DFT results

orthorhombic palladium sulfide PdS2(010) surface (space group Pbca), slab thickness = 11.2 Å; PBEsol (remark: doubtful); E_vac − E_F 4.83 eV
Mg2ZnS3 (space group Immm), neutral Mg vacancy, 30-atom cell; PBE; mean outward relaxation of the nearest neighbours around the defect 0.106 Å; largest displacement of a host atom 0.253 Å
Sr2TiMnO6 (space group P4/mmm); r2SCAN (remark: not the ground state); maximum atom-resolved spin moment 2.538 Bohr magnetons
monoclinic ordered Au2PbAsP0.5Sb0.5 (space group Cm); PBE; density of states N(E) averaged over approximately E_F ± 0.4 eV 0.401 states/eV per atom
TiVSi4 (space group F222), (110) surface, 4.0 Å film; PBEsol; surface formation energy 2.11 J m⁻²
InVO3 (space group Pnma), (001) surface, 10.4 Å film; PBEsol; density of states N(E) averaged over approximately E_F ± 0.2 eV 0.427 states/eV per atom; spin polarization P close to the Fermi level 95.60 %; maximum atom-resolved spin moment 1.194 Bohr magnetons
famatinite (Cu3SbS4), As atom occupying a Sb lattice site (As_Sb), 1 in every 4 substituted; PBEsol; cell parameter a 5.318 Å; lattice parameter c 10.61 Å; average distance from the dopant site to its 4 nearest neighbors 2.322 Å; per-atom volume change ΔV/V_0 -1.345 %
delta-WN(11-20) surface (space group P-6m2), slab thickness = 4.3 Å; PBE; surface formation energy 1.89 J m⁻²
Nb2O5 (space group Pmmn), (010) surface, 6.4 Å film; PBE; calculated E_g^dir 2.782 eV [observed: bulk Nb2O5 (orthorhombic T-phase, Pbam): band gap 3.42 eV (powder, UV-vis spectroscopy)]
tetragonal CaSrPCl(110) surface (space group P4/mmm), slab thickness = 6.1 Å; r2SCAN; E_vac − E_CBM 2.20 eV
ScAl3N4 (space group Pm-3m), O substituting for N (next to 6 Al), 25% O; PBE; calculated width of the largest electronic gap close to E_F 1.192 eV; calculated gap between the highest occupied and lowest unoccupied levels 0.000 eV
trigonal VMoS2Te2 (space group P3m1), neutral vanadium vacancy defect (Va_V), 24 atoms per supercell, pure elements as reference; r²SCAN+D3(BJ) (remark: doubtful: it includes the strain energy of another functional's geometry); formation enthalpy 3.19 eV
triclinic ordered In0.5Al0.25Ga1.25O3 (space group P1); PBEsol (remark: doubtful: it includes the strain energy of another functional's geometry); alloy formation enthalpy from the Cm parent compounds InGa3O6 and InAl3O6 -1.945 meV per atom
ZrMoPt4Si6 (space group Pm), neutral Pt vacancy (site 1 of 4), 24-atom cell; PBEsol; mean outward relaxation of the nearest neighbours around the defect -0.009 Å; largest displacement of a host atom 0.117 Å
monoclinic PtTiSe2Te2 (space group Cm), isolated sheet, 1L nanosheet; r²SCAN+D3(BJ); ΔH_f -0.65 eV atom⁻¹
tetragonal ZnYAsO(100) surface (space group P4/nmm), slab thickness = 7.9 Å; PBE; nearest-neighbor distance averaged over all atoms 2.309 Å; slab thickness between the outermost nuclei 6.137 Å; separation of the closest pair of atoms 2.101 Å